Simulation summary

* Ca4AuSnN2 (space group Amm2), (110) surface, 5.7 Å film: DFT (r2SCAN) calculated Eg (direct) 0.394 eV
* Co4 Fe6 Ni1 Pd1 (space group P2/m), neutral point defect N_i, 24-atom cell: DFT (r2SCAN) electronic density of states near the Fermi level (within about 0.4 eV) 0.643 states/eV per atom, spin polarisation near the Fermi level -54.92 %, net spin magnetisation per cell 51.42 μ_B, maximum local spin moment 3.098 μ_B
* Cu1 Mo1 Ti1 Zr1 (space group F-43m), neutral point defect Cu_Zr, 32-atom cell: hybrid DFT (HSE06) electronic density of states near the Fermi level (within about 0.4 eV) 0.559 states/eV per atom
* Au2Ga2Sn (space group P63/mmc), Si substituting for Ga, 1 in 12: DFT (PBEsol) electronic density of states near the Fermi level (within about 0.4 eV) 0.320 states/eV per atom
* Cu1 Ga6 Pd5(010) (space group Cmmm), 19.5 Å film: DFT (r2SCAN) specific surface energy 0.87 J/m^2
* Au3 Cu1 La2 (space group Pmm2), point defect Pt_Au (next to 3 Au), 1 in 12: HSEsol electronic density of states near the Fermi level (within about 0.4 eV) 0.557 states/eV per atom
* PdCu (space group R-3m): r2SCAN+SOC (remark: doubtful: it includes the strain energy of another functional's geometry) formation energy from the elements -0.09 eV atom⁻¹; vs measured: PdCu (Pm-3m): formation enthalpy -25.3 kJ/mol, or -0.131 eV/atom
* Cd1 K2 P2 Rb2 (space group R3m): N12-SX enthalpy of mixing ΔH_mix from the R-3m end members Rb4CdP2 and K4CdP2 7.445 meV/atom
* Cu1 K1 Se1 (space group P63/mmc), point defect As_Se, 1 in 8: DFT (PBEsol) (remark: doubtful) net spin magnetisation per cell 0.329 μ_B, maximum local spin moment 0.038 μ_B
* Ba2RhCu2 (space group R-3m), Fe substituting for Cu, 1 in 14: DFT (r2SCAN) spin polarisation near the Fermi level 1.16 %, maximum local spin moment 2.979 μ_B
* TaW8Mo3 (space group C2/m), neutral Ta-on-Mo antisite (next to 2 Mo and 6 W), 36-atom cell: hybrid DFT (HSE06) electronic density of states near the Fermi level (within about 0.4 eV) 0.341 states/eV per atom
* Mg3 Rh2 Ru1 Sn3(10-10) (space group P-62m), 19.5 Å film: DFT (r2SCAN) electronic density of states near the Fermi level (within about 0.2 eV) 0.478 states/eV per atom